First-principles data

With AM05, we obtain for TaTi4CN4 [P3m1, #156] a calculated bandgap energy of 0.00 eV. Calculations on W2SSe3 [P3m1] with optB88-vdW yield a calculated bandgap energy of 0.93 eV. With HISS, we obtain for HfNi3 [Pm-3m, #221] a calculated bandgap energy of 0.00 eV. With DD-PBE0, we obtain for Li3AgCl4 [R3m, #160] ((0001) plane strained biaxially by -1%) a calculated bandgap energy of 6.02 eV. Calculations on K2Ag2ThS4 [C2/m, #12] (uniaxial strain ∥ [100]: +1.6%, transverse dimensions constant) with TASK yield a calculated bandgap energy of 2.71 eV. Calculations on CuHg2InS4 [Cm, #8] (at the lattice parameters of CuHg2InSe4) with HISS (remark: doubtful: this method may have relaxed the cell to another structure than the given one) yield a calculated bandgap energy of 0.96 eV. With HSE06, we obtain for In2BiTe [R-3m, #166] a calculated bandgap energy of 0.00 eV. With BEEF-vdW, we obtain for MnSe2 [P63/mmc, #194] (at the lattice parameters of VSe2) a calculated bandgap energy of 0.00 eV. Calculations on Y2Sc2AlN5 [R3m, #160] (under uniaxial strain of -2% in the [1-100] direction) with LDA (remark: doubtful: the gap is so narrow that the bands may be crossed or inverted) yield a calculated bandgap energy of 0.02 eV. With HSE06, we obtain for Sc3AuIn2 [P4/mmm] (remark: doubtful: it relaxed to a cell whose proportions differ from the given one's by over 8%) a calculated bandgap energy of 0.00 eV. In experiments on Sr3V2O8 (R-3m), the band gap is 3.75 eV (powder, UV-vis diffuse reflectance). Calculations on palmierite-type Sr3V2O8 with PBE0 yield a calculated bandgap energy of 6.04 eV. With rVV10, we obtain for CuCN2 [P21/c, #14] a calculated bandgap energy of 0.00 eV. Measurements on Cs2AgBiBr6 (Fm-3m) find a band gap of 1.95 eV (double perovskite, diffuse reflectance). Calculations on Cs2AgBiBr6 [Fm-3m] with HSE06@PBE yield a calculated bandgap energy of 2.16 eV. Calculations on NbMo3 [Fm-3m, #225] with rev-vdW-DF2 yield a calculated bandgap energy of 0.00 eV. Calculations on Ti3Si4C7 [R3m, #160] ((10-10) plane strained biaxially by -1%) with HSE06 yield a calculated bandgap energy of 1.51 eV. With DD-r²SCANH, we obtain for SrAs2O6 [P-31m, #162] a calculated bandgap energy of 7.26 eV. Calculations on Hf2As3S [P4mm, #99] with LDA yield a calculated bandgap energy of 0.00 eV. With HSE06, we obtain for SrRuNi [Imma, #74] a calculated bandgap energy of 0.00 eV. With PBEsol, we obtain for CrFe2Ni [P4/mmm, #123] (under 2.5 GPa) (remark: doubtful) a calculated bandgap energy of 0.00 eV. Calculations on TiAuIn [F-43m, #216] with HSE06 yield a calculated bandgap energy of 0.72 eV. Experimentally, unstrained BaMgBiF (LaOAgS-type (1111) tetragonal, P4/nmm) has a band gap of 0.9 eV (powder, diffuse reflectance). Calculations on BaMgBiF [P4/nmm, #129] ((001) plane strained biaxially by -1%) with PBEsol yield a calculated bandgap energy of 0.98 eV. With LDA, we obtain for AgIn2AsSe2 [I-4m2, #119] (at the lattice parameters of AgIn2PSe2) a calculated bandgap energy of 0.00 eV. Experiment gives unstrained K (bcc, Im-3m) a band gap of 0 eV (a metal, no gap). With r2SCAN, we obtain for K [Im-3m] (+2% biaxial strain in the (001) plane, other dimensions held) a calculated bandgap energy of 0.00 eV. With GW (G₀W₀@r²SCAN), we obtain for ordered In0.25Al0.75N [P3m1, #156] a calculated bandgap energy of 2.85 eV. Calculations on Sr3Sc2O5S [P4/mmm, #123] ((001) plane strained biaxially by +1.5%) with AM05 yield a calculated bandgap energy of 3.38 eV. In experiments on Li2PtO3 (C2/m), the band gap is 2.3 eV (UV-visible reflectance). Calculations on Li2PtO3 [C2/m, #12] with AM05 yield a calculated bandgap energy of 1.94 eV. Calculations on Mg2BeHgZn2Te3S3 [P1] with r²SCAN+D4 yield a calculated bandgap energy of 1.64 eV. With AM05, we obtain for Ag3SnF7 [Cm, #8] a calculated bandgap energy of 0.76 eV. Calculations on In3Ga5P2As6 [R3m] with r²SCANh+SOC yield a calculated bandgap energy of 0.70 eV. With evGW0@r²SCAN, we obtain for Cs2SrMgBr6 [Fm-3m, #225] a calculated bandgap energy of 6.89 eV. With M08-SO, we obtain for Au2InGaSeTe3 [P1] (at 6 GPa) a calculated bandgap energy of 2.61 eV. Calculations on CuNiBi2In8 [I4/mmm, #139] with rVV10 yield a calculated bandgap energy of 0.00 eV.